First-principles data

MgSiO<sub>3</sub> [Pbcn], biaxially strained by -1.5% in the (010) plane / LDA / volume: 10.3 Å³/atom; vs lab value: unstrained MgSiO3 (Pbcn): volume 10.75 Å³/atom (diffraction)
Co3NiSi8 [Cmmm], at 15 GPa / MACE-MPA-0 (machine-learned potential) / volume: 12.2 Å³/atom
YScAlN3 [P3m1], +1.6% uniaxial strain along [1-100], other dimensions held / PBE / mean distance to the nearest neighbour: 2.235 Å / shortest distance from Y to its first shell of neighbours: 2.369 Å / longest distance from Y to its first shell of neighbours: 2.376 Å
Mg<sub>2</sub>GeZnO<sub>4</sub> [P4mm] / PBE / formation energy: -1.83 eV/atom